First-principles data

TaNiB (space group Cmcm) by r2SCAN+rVV10 -> heat of formation -0.65 eV atom⁻¹
Nd2GeS (space group C2/c) by r²SCAN -> density ρ 6.22 g/cc, energy above the convex hull of competing phases 18 meV atom⁻¹, total density of states (TDOS) at E_F 0.20 per eV per atom
NiAuIn (space group Imma), (1 1 0) surface, spin-restricted by r²SCAN -> γ_surf 1.13 J m⁻²
CrZr27Te26 (space group Amm2), (1 0 0) surface by r²SCAN -> γ_surf 1.30 J m⁻²
ScTiN2 (space group C2/m), spin-restricted by r²SCAN -> density ρ 4.87 g/cc, cohesive energy (E_coh) 6.62 eV atom⁻¹, total density of states (TDOS) at E_F 0.269 per eV per atom
Ba2Sb2O5 (space group Pnma) by r²SCAN -> calculated bandgap 2.81 eV
SrIrTeO6 (space group P312) by HSE -> calculated smallest direct band-gap energy E_g,dir 1.79 eV, calculated E_g^SOC 1.69 eV
α-bismuth monobromide (space group C2/m) by HSE -> calculated smallest direct band-gap energy E_g,dir 1.01 eV, calculated E_g^SOC 0.00 eV; vs expt.: band gap 0.26 eV (4.2 K, scanning tunnelling spectroscopy away from step edges), band gap 0.22 eV (infrared absorption at room temperature)
InSbSe2 (space group R-3m) by r2SCAN+rVV10 -> average volume per atom 26.6 Å^3/atom
In11Sb3O24 (space group P1) by r²SCAN -> heat of formation -1.77 eV atom⁻¹
CoPt4 (space group I4/mmm) by r²SCAN -> maximum local magnetic moment 2.27 Bohr magnetons, saturation magnetic polarisation J_s 0.54 T, magnitude of the spin polarization at the Fermi level 38 %, E(lowest non-FM order) − E(FM) 7 meV per magnetic atom
niobium diselenide (space group P63/mmc) by vdW-DF-cx -> average volume per atom 20.9 Å^3/atom; vs expt.: volume 21.44 Å³/atom (diffraction)
Cu2ZnGeTe3Se (space group Cm) by r2SCAN+rVV10 -> net spin moment 0.00 μB/atom
RhSnTe (space group Pbca) by HSE -> calculated smallest direct band-gap energy E_g,dir 0.41 eV, calculated E_g^SOC 0.30 eV
Ca3AlAs3 (space group Pnma) by r2SCANh -> net spin moment 0.00 μB/atom
MgHf2N3 (space group Pnma) by r2SCAN+rVV10 -> shear modulus 187 GPa, E 448 GPa
MgCdSe2 (space group Pna21) by r2SCAN+rVV10, without spin-orbit coupling, over all directions -> effective mass of electrons 0.19 m_e
La2MoN3 (space group Immm) by r²SCAN -> average volume per atom 15.8 Å^3/atom
ScTi4N5 (space group Immm), (0 1 0) surface by r²SCAN (remark: on (010), O next to Sc, H to N and Sc) -> E_a(H2O* dissociation, r2SCAN) 0.18 eV, transition-state (TS) energy for H2O splitting at the r2SCAN level -0.449 eV
Rb4OI2 (space group I4/mmm) by r²SCAN -> density ρ 3.60 g/cc, energy above the convex hull of competing phases -6 meV atom⁻¹, cohesive energy (E_coh) 2.67 eV atom⁻¹
SrGeTeO6 (space group P312) by HSE -> calculated bandgap 5.13 eV
Hg3Cd8GeS12 (space group P1) by HSEsol -> calculated E_g^SOC 1.15 eV, density ρ 5.45 g/cc, energy above the convex hull of competing phases 53 meV atom⁻¹
BaTa4O6 (space group P4/mmm) by r²SCAN -> density ρ 11.11 g/cc, energy above the convex hull of competing phases 18 meV atom⁻¹, cohesive energy (E_coh) 7.26 eV atom⁻¹, total density of states (TDOS) at E_F 0.17 per eV per atom
beta-diniobium carbide, tellurium dissolved at low concentration by r²SCAN -> enthalpy of solution of Te 4.27 eV, enthalpy of solution of Te at saturation 5.13 eV, ΔV per Te atom 26.7 Å³